{"formula": "Sc2Fe3Si", "sg": "P63/mmc", "xc": "r²SCAN", "DOS near EF (about ±0.4 eV) [states/eV per atom]": 0.729, "spin polarization ratio near the Fermi energy [%]": -38.01, "largest on-site spin moment [μ_B]": 2.363}
{"formula": "Al3PAs2", "sg": "C2", "xc": "LDA", "directional harmonic mean hole mass ⟨1/mh*⟩⁻¹ [m₀]": 0.263}
{"formula": "Cu2MnSbS4", "sg": "I-42m", "case": "neutral Sb vacancy, 32-atom supercell, elemental reference states", "xc": "r²SCAN", "defect formation energy [eV]": 1.52}
{"formula": "BaSrS12", "sg": "C2", "xc": "LDA", "directional harmonic mean hole mass ⟨1/mh*⟩⁻¹ [m₀]": 0.495, "mixing energy relative to BaS6 and SrS6 in the C2/c structure [meV per atom]": -1.167}
{"formula": "Mg5MnPt6", "sg": "Immm", "xc": "GGA-PBEsol", "DOS near EF (about ±0.4 eV) [states/eV per atom]": 0.267, "spin polarization ratio near the Fermi energy [%]": -2.50, "largest on-site spin moment [μ_B]": 3.838}
{"formula": "Ir2In5", "case": "slab model of the (001) surface, about 11 Å thick, with gallium in place of the outermost indium", "xc": "r²SCAN", "theoretical Eg [eV]": 0.00}
{"formula": "CsCu2Cl2I", "sg": "P21/m", "case": "(100) surface plane, 7.1 Å thin film", "xc": "HSE", "theoretical Eg^dir [eV]": 3.490}
{"formula": "MgV2Ir3", "sg": "P4/mmm", "case": "(110) surface plane, 9.9 Å thin film", "xc": "BLYP", "WF [eV]": 3.92}
{"formula": "Pb4SnSSe4", "sg": "R3m", "case": "(11-20) surface plane, 4.3 Å thin film", "xc": "rev-vdW-DF2", "E_vac − E_VBM [eV]": 4.81}
{"formula": "Ga6AlAs6Sb", "sg": "R3m", "case": "neutral As vacancy (site 5 of 6), 42-atom supercell, elemental reference states", "xc": "r2SCAN+D3(BJ)", "defect formation energy [eV]": 3.73}
{"formula": "NbAu2", "sg": "P6/mmm", "case": "Fe substitutional on Au, 1 out of 18", "xc": "r2SCAN+rVV10", "remark": "doubtful: it includes the strain energy of another functional's geometry", "substitutional energy [eV]": 0.70}
{"formula": "CeAgPb", "sg": "P63mc", "case": "(10-10) surface plane, 8.4 Å thin film", "xc": "HSE", "theoretical Eg [eV]": 0.00}
{"formula": "FeCo8Ni", "sg": "Pm", "case": "Ag substitutional on Fe, 1 out of 4", "xc": "r²SCAN", "DOS near EF (about ±0.4 eV) [states/eV per atom]": 0.812, "spin polarization ratio near the Fermi energy [%]": -70.02, "total spin magnetic moment of the cell [μ_B]": 68.03, "largest on-site spin moment [μ_B]": 2.920}
{"formula": "RbLiWO4", "sg": "I-4", "case": "(100) surface plane, 8.6 Å thin film", "xc": "SG4", "remark": "doubtful: it includes the strain energy of another functional's geometry", "surface energy γ [J/m²]": 0.25}
{"formula": "Sc3UCo6Ge2", "sg": "P3m1", "xc": "HSE", "formation enthalpy [eV atom⁻¹]": -0.14}
{"formula": "Mn2Ge", "sg": "P63/mmc", "case": "As substitutional on Ge, doped with 16.7% arsenic", "xc": "HSE", "DOS near EF (about ±0.4 eV) [states/eV per atom]": 0.577, "spin polarization ratio near the Fermi energy [%]": -48.14, "total spin magnetic moment of the cell [μ_B]": 50.23, "largest on-site spin moment [μ_B]": 4.268}
{"formula": "InTe", "sg": "Fm-3m", "xc": "GGA-PBEsol", "DOS near EF (about ±0.4 eV) [states/eV per atom]": 0.431}
{"formula": "CrMnRu2", "sg": "C2/m", "xc": "GGA-PBEsol", "DOS near EF (about ±0.4 eV) [states/eV per atom]": 1.157, "spin polarization ratio near the Fermi energy [%]": 60.80, "largest on-site spin moment [μ_B]": 2.991}
{"formula": "Ru4Ir4Co", "case": "(100) film, about 8 Å thick (on the ordered crystal's own axes), with Pt for the outermost Ir", "xc": "GGA-PBEsol", "mean nearest-neighbor separation [Å]": 2.577, "geometric thickness (center to center of the outermost atoms) [Å]": 6.528, "nearest-neighbor distance between a substituted site and the rest of the film [Å]": 2.604}
{"formula": "Fe3Ni5", "sg": "Cmmm", "xc": "r²SCAN", "aggregate compressional wave velocity VP [km/s]": 6.205, "transverse elastic wave velocity in the polycrystal [km/s]": 3.343, "Debye temperature (elastic) [K]": 499.4}
{"formula": "NbS", "sg": "P3m1", "case": "Ag substituting for Nb, 1 in 18", "xc": "GFN1-xTB (tight binding)", "remark": "doubtful: it relaxed to a cell whose proportions differ from the given one's by over 8%", "DOS near EF (about ±0.4 eV) [states/eV per atom]": 1.446}
{"formula": "TiAg4", "sg": "I4/m", "case": "(100) surface plane, 12.8 Å thin film", "xc": "HSE", "theoretical Eg [eV]": 0.00}
{"formula": "Y2Ir4CuP3", "sg": "P-4m2", "case": "neutral Cu vacancy, supercell size: 40 atoms", "xc": "r²SCAN", "average outward movement of the atoms coordinating the defect site [Å]": -0.144, "largest displacement of a host atom [Å]": 0.145}
{"formula": "ordered Rb0.5K0.5AuS", "sg": "Amm2", "case": "Ag substitutional on Au, doped with 6.25% silver", "xc": "HSE", "theoretical widest gap in the density of states around EF [eV]": 2.954, "theoretical energy of the lowest unoccupied state relative to the highest occupied state [eV]": 2.954}
{"formula": "Ta2WAl", "sg": "P4/mmm", "case": "Ge substitutional on Al, 1 out of 8", "xc": "r2SCAN+SOC", "DOS near EF (about ±0.4 eV) [states/eV per atom]": 0.503}
{"formula": "Nb3Ir4Zn", "sg": "P4/mmm", "xc": "HSE12", "DOS near EF (about ±0.2 eV) [states/eV per atom]": 0.603}
{"formula": "YbAu2", "sg": "I4/mmm", "case": "Y substituting for Yb, 1 in 9", "xc": "r²SCAN", "remark": "doubtful", "DOS near EF (about ±0.4 eV) [states/eV per atom]": 4.490}
{"formula": "MgMoRh2", "sg": "P4/mmm", "case": "neutral Rh-on-Mo antisite, supercell size: 32 atoms", "xc": "HISS", "DOS near EF (about ±0.4 eV) [states/eV per atom]": 0.449}
{"formula": "TiPd2Zn3", "sg": "P4mm", "case": "(110) surface, 4.5 Å film", "xc": "HSE", "net magnetization [μB/atom]": 0.22}
{"formula": "Ba3LaAu4", "sg": "P4/mmm", "xc": "HSE", "DOS near EF (about ±0.4 eV) [states/eV per atom]": 0.653}
{"formula": "EuCo2P2", "sg": "I4/mmm", "observed": "band gap = 0 eV (a metal, no gap)", "xc": "HISS", "theoretical Eg [eV]": 0.00}
{"formula": "La2Ni2Au", "sg": "Cmmm", "case": "(100) surface plane, 7.8 Å thin film", "xc": "HSE", "theoretical Eg [eV]": 0.00}